DFT results

| compound | symmetry | case | method | remark | work function Φ [eV] | experiment |
|---|---|---|---|---|---|---|
| (100)-oriented FeB-type HfSi surface | - | 13.7 Å thick | r2SCAN+rVV10 | - | 2.76 | - |
| TiCoNiSi2 | I-4m2 | (100) surface, 5.4 Å film | LDA | - | 4.71 | - |
| 4Hc-TaSe₂ | - | nanosheet, 4L | r2SCAN | - | 5.56 | TaSe2 (P63/mmc): work function = 5.5 eV (film, 4 layers, in-situ ultraviolet photoemission) |
| TiSSe | P3m1 | nanosheet, 3L | PBE+D3(BJ) | doubtful | 5.52 | - |
| (100)-oriented NiCoGeSi surface | P2₁ | 4.6 Å thick | PBE | - | 4.69 | - |
| (001)-oriented rock-salt SnAs surface | Fm-3m | 11.4 Å thick | RPBE+D3 | - | 4.37 | - |
| CaGe | - | (001) film, about 8 Å thick, with Sc for the outermost Ca | LDA | - | 4.08 | - |
| TaAl12 | Im-3 | (001) surface, 11.5 Å film | PBE | - | 4.13 | - |